According to r2SCAN meta-GGA, cubic W$_2$MoTa (Fm$\bar{3}$m, No. 225) has a DOS within ~0.2 eV of E$_F$ of 0.389 states/eV per atom, a Voigt–Reuss–Hill shear modulus of 119.2 GPa, a Young's modulus (Voigt–Reuss–Hill average) of 312.9 GPa, a C$_{11}$ of 472.3 GPa, a C$_{12}$ of 182.4 GPa and a C$_{44}$ of 104.5 GPa.
According to HSE06 hybrid DFT, orthorhombic Al$_4$SrBaS$_8$ (C222, No. 21) (-2% biaxial strain in the (100) plane) has a distance from strontium to the furthest atom in its first coordination sphere of 3.159 Å and an ε$_{zz}$ (z normal to the (100) plane) of 0.672 %.
At the r2SCAN meta-GGA level, monoclinic ordered Zr$_2$Te$_{2.5}$S$_{0.5}$ (C2/m, No. 12) (-3% biaxial strain in the (010) plane) shows a distance from sulfur to the furthest atom in its first coordination sphere of 2.585 Å and an ε$_{zz}$ (z normal to the (010) plane) of 1.761 %.
According to DFT (PBEsol), Fe2Ni (Immm) (+2% biaxial strain in the (010) plane) has a volume per atom of 11.1 Å³/atom.
According to r2SCAN+rVV10, monoclinic SnGa$_2$NiAg$_2$La$_3$ (Cm, No. 8) has a DOS within ~0.4 eV of E$_F$ of 0.612 states/eV per atom and an energy per atom referenced to the Amm2 atomic arrangement of 3.714 meV atom⁻¹.
At the WC level, monoclinic nickel digermanide (C2/m, No. 12) shows a DOS within ~0.2 eV of E$_F$ of 0.338 states/eV per atom.
At the SevenNet-l3i5 (machine-learned potential) level, rhombohedral AlNi$_3$Ag$_3$ (R3m, No. 160) shows a volume per atom of 14.6 Å³/atom.
According to r2SCAN meta-GGA, Y2Au3Si (Pmm2) (+1.5% biaxial strain in the (100) plane, other dimensions held) has a computed electronic band gap of 0.00 eV.
At the DFT (PBEsol) level, trigonal ThNa$_2$As$_2$ (P$\bar{3}$m1, No. 164) shows a volume per atom of 25.8 Å³/atom.
At the PBEsol+SOC level, hexagonal TiFeAs (P$\bar{6}$2m, No. 189) shows a DOS within ~0.2 eV of E$_F$ of 0.917 states/eV per atom, a max. atomic spin moment m$_s$ of 2.020 Bohr magnetons and a highest atom-resolved orbital moment m$_L$ in absolute value of 0.061 Bohr magnetons.
According to HSE12s, Mg5RhZn (P4/mmm) has a DOS within ~0.2 eV of E$_F$ of 0.378 states/eV per atom.
At the evGW0@PBEsol level, orthorhombic antiperovskite Ba$_3$GeO (+2.4% shear strain between [001] and [100]) shows a computed minimum vertical band gap of 0.433 eV. Experiment gives Ba3GeO (Pnma) an optical gap of 0.58 eV (at an unstated temperature, by diffuse reflectance, on a polycrystal).
According to PET-OMat-S (machine-learned potential), trigonal Y$_4$Ga$_3$BN$_8$ (P3m1, No. 156) (remark: without LO-TO splitting) has a maximum zone-center phonon frequency (no LO-TO splitting) of 1195 cm-1.
At the r2SCAN meta-GGA level, tetragonal Hg$_2$OS (I$\bar{4}$2d, No. 122) shows a density of 8.631 g/cc, an avg. NN distance r$_{NN}$ of 2.351 Å, a lattice constant a of 5.556 Å, a unit-cell parameter c of 11.20 Å and an average distance from the Hg site to its 2 nearest neighbors of 2.281 Å.
According to vdW-DF, Co4RuNi (P-6m2) has a magnetic moment per atom of 1.07 μ_B/atom.
According to DFT (PBEsol), rhombohedral AsRhF$_6$ (R$\bar{3}$, No. 148) has a volume per atom of 13.3 Å³/atom.
At the SevenNet-l3i5 (machine-learned potential) level, tetragonal yttrium disilicide (+1% biaxial strain in the (110) plane) shows a total energy per atom referenced to zero strain of 1.506 meV atom⁻¹ and a mean in-plane stress σ$_∥$ (positive = tensile) of 1.238 GPa.
At the r2SCAN+D3(BJ) level, Sn2H7N3O2 (P-1) shows a formation enthalpy of -0.04 eV atom⁻¹.
At the DFT (PBEsol) level, monoclinic Ga$_4$In$_3$SbAs$_6$ (Cm, No. 8) (-2% biaxial strain in the (001) plane) shows a volume per atom of 25.2 Å³/atom.
At the r2SCAN meta-GGA level, tetragonal Cu$_3$Ti$_2$ (P4/nmm, No. 129) (+1.2% biaxial strain in the (001) plane) shows an ε$_{zz}$ (z normal to the (001) plane) of -1.104 %.
At the r2SCAN meta-GGA level, tetragonal Zr$_2$HfGeO$_8$ (I4/mmm, No. 139) shows a volume per atom of 10.5 Å³/atom.
At the CHGNet 0.3.0 (machine-learned potential) level, rhombohedral ordered Ga$_{0.25}$Al$_{0.75}$As (R3m, No. 160) (-3% biaxial strain in the (0001) plane) shows a volume per atom of 23.1 Å³/atom.
At the HSE06 hybrid DFT level, tetragonal SnAlFe$_6$C$_2$ (P4/mmm, No. 123) (P4/mmm order with 33% unlike pairs) shows a magnetic moment per atom of 1.27 μ_B/atom.
At the HSE06+D3(BJ) level, triclinic C$_{26}$H$_8$Cl$_2$F$_{14}$N$_2$O$_4$ (P$\bar{1}$, No. 2) shows a formation enthalpy of -0.72 eV atom⁻¹.
According to HSE06 hybrid DFT, tetragonal Al$_2$CaTe$_4$ (I422, No. 97) has a volume per atom of 31.7 Å³/atom.
According to HSE06+D3(BJ), monoclinic C$_{10}$H$_6$B$_2$F$_4$N$_4$ (C2/m, No. 12) has a lowest optical phonon frequency at Γ (imaginary shown as negative) of 49.49 cm-1.
According to r2SCAN meta-GGA, tetragonal Pd$_2$FeTi (I4/mmm, No. 139) (remark: doubtful) has a K$_0$ of 175 GPa.
At the HSE06 hybrid DFT level, vacancy-ordered double perovskite Rb$_2$SeBr$_6$ shows a computed minimum vertical band gap of 2.916 eV and a hole effective mass (harmonic mean over directions) of 1.859 mₑ.
At the r2SCAN meta-GGA level, Pu4As3P (Pm-3m) (+1.5% biaxial strain in the (001) plane, other dimensions held) (remark: doubtful: the cells may be in different spin or electronic states, so their differences needn't come from the stated change) shows a magnetic moment per atom of 2.50 μ_B/atom.
According to DFT (PBEsol), Ir7Al3 (C2/m) (+1% biaxial strain in the (010) plane) has a DOS within ~0.2 eV of E$_F$ of 0.577 states/eV per atom, a total energy per atom referenced to zero strain of 3.524 meV atom⁻¹ and a mean in-plane stress σ$_∥$ (positive = tensile) of 3.814 GPa.
According to DFT (PBEsol), tetragonal ZnBeGe$_2$N$_4$ (I$\bar{4}$, No. 82) (remark: doubtful: it relaxed to a cell whose proportions differ from the given one's by over 8%) has a volume per atom of 10.3 Å³/atom.
According to DFT-LDA, rhombohedral CdCsP$_3$O$_6$ (R3, No. 146) has an electron effective mass m* of 0.88 mₑ.